Calculated properties

Formula  Symmetry  Method  Result  experiment
γ′-trinickel aluminide  -  BEEF-vdW  largest site-resolved magnetic moment 0.29 μB; magnetisation μ0M 0.19 T; spin polarization ratio at the Fermi energy (absolute value) 67 %; ferromagnetic stabilization energy relative to the lowest competing magnetic order 10 meV per magnetic atom  ordered moment 0.075 μB (cubic Cu3Au type (L1_2), for Ni, magnetisation), saturation moment per atom 0.0575 μB (L12)
CsInSn2Te6  #1  GGA-PBEsol  total magnetic moment per atom 0.00 μ_B/atom  -
Tl6SeI4  P4/mnc  r2SCAN+rVV10  total magnetic moment per atom 0.00 μ_B/atom  -
V6SbTe  Pm-3  r²SCAN  incompressibility 189 GPa  -